formula	space group	system	theory	remark	result	experiment
Na$_{6}$SiO	P$\bar{6}$m2, #187	-	SevenNet-l3i5 (machine-learned potential)	-	lowest optical phonon at the zone centre (negative if imaginary) -206.3 cm⁻¹	-
wolframite-type FeWO$_{4}$	-	-	PBEsol	-	volume 10.8 Å³/atom	volume 11.13 Å³/atom (diffraction)
Si2CSn	Pmm2	-	revTPSS	doubtful: it includes the strain energy of another functional's geometry	formation energy 0.37 eV/atom	-
Cs$_{2}$SiF$_{6}$	Fm$\bar{3}$m, #225	on the lattice of Tl2SiF6	SCAN	-	mean electron effective mass 0.50 m_e	-
PbSiP2	R3m	+1.6% biaxial strain in the (0001) plane	PET-MAD-S 1.6+D3(BJ) (machine-learned potential)	-	volume 27.3 Å³/atom	-
Ti$_{2}$VCN$_{2}$	P$\bar{3}$m1, #164	-	PBE	doubtful	lowest optical phonon at the zone centre (negative if imaginary) 161.2 cm⁻¹	-
Ti2NbN3	C2/m	+1.2% shear strain between [010] and [100]	revPBE	-	density of states within about 0.4 eV of the Fermi level 0.420 states/eV per atom	-
CaSrZr$_{2}$O$_{6}$ (calcium strontium zirconium oxide)	Amm2, #38	-	PBEsol	-	calculated smallest direct gap 3.862 eV	-
In3Al2P5	R3m	-1.2% biaxial strain in the (0001) plane	MACE-MPA-0 (machine-learned potential)	-	volume 23.7 Å³/atom	-
Tl$_{2}$ClI	Amm2, #38	-	TPSS	-	calculated band gap 1.68 eV	-
intermetallic Ag$_{2}$Cu$_{3}$NiSn$_{2}$	Pm, #6	-3% biaxial strain in the (100) plane	PBE	-	volume 15.8 Å³/atom	-
Sc$_{2}$InGaSe$_{6}$ (scandium indium gallium selenide)	R3, #146	+2% biaxial strain in the (0001) plane, other dimensions held	PBEsol	doubtful: the gap is so narrow that the bands may be inverted	mean electron effective mass 0.42 m_e	-